We ran r2SCAN on Cu2InAlO4 (space group C2/c) and found that its density is 5.92 g/cm³, its energy above competing phases is 56 meV/atom and its cohesive energy is 4.91 eV/atom.
When ZrNF (space group P2_1/c) is calculated with r2SCAN, the formation energy is -2.84 eV per atom.
We ran the study of a defect (r²SCAN+rVV10, against HSE06's band edges) on Sb on Te's site in KAlTe2 (space group I4/mcm) and found that its defect's formation energy in mid-gap, under the growth that favours it is 1.08 eV.
When MoIrPd2 (space group P2/m) is calculated with r2SCAN, the density is 14.02 g/cm³, the energy above competing phases is 41 meV/atom, the cohesive energy is 5.40 eV/atom and the states at Fermi level is 0.86 per eV per atom.
When ThNTe (space group P4/nmm) is calculated with r²SCAN+rVV10, the density is 9.26 g/cm³, the energy above competing phases is 165 meV/atom, the cohesive energy is 6.18 eV/atom and the states at Fermi level is 0.49 per eV per atom.
We ran r2SCAN on NdRh2In7 (space group P4/mmm) (remark: 4f moments left out) and found that its magnetic moment is 0.00 μB per atom.
When Li2HfO3 (space group C2/m) is calculated with HSE06, the calculated least direct gap is 6.33 eV.
When Rb2Li4O3 (space group I4/mmm) is calculated with r²SCAN+rVV10, the magnetic moment is 0.00 μB per atom.
We ran r2SCAN on NaAgO2 (space group C2/m) and found that its volume is 12.9 Å³ per atom.
We ran HSE06 on K7LiSc8Cl16F16 (space group Fmm2) and found that its volume is 22.8 Å³ per atom.
When the (001) surface of KNaO (space group P4/nmm) is calculated with r²SCAN+rVV10, the semilocal ionisation energy is 2.08 eV and the semilocal electron affinity is -1.32 eV.
When Hf3P2 (space group Pnma) is calculated with r2SCAN, the volume is 17.9 Å³ per atom. Experimentally, Hf3P2 (Pnma) has a volume of 17.84 Å³/atom (293 K, diffraction).
We ran r2SCAN on Ni5Al4As (space group P4/mmm) and found that its magnetic moment is 0.00 μB per atom.
We ran r2SCAN on U2N2BrCl (space group P4mm) (remark: the magnetic order is undecided) and found that its largest atomic moment is 1.72 μB, its magnetisation is 0.40 T and its size of the spin polarisation at Fermi level is 100 %.
When a (001) slab of CeIr2Zn2 (space group I4/mmm) is calculated with learned potential, on a structure that it relaxed and DFT didn't, the adsorption energy of N by a learned potential, on a structure that it relaxed and DFT didn't is 0.10 eV, the adsorption energy of O by a learned potential, on a structure that it relaxed and DFT didn't is -0.75 eV and the adsorption energy of N less that of O by a learned potential, on a structure that it relaxed and DFT didn't is 0.86 eV.
We ran r2SCAN on ceria (CeO2) and found that its magnetic moment is 0.00 μB per atom.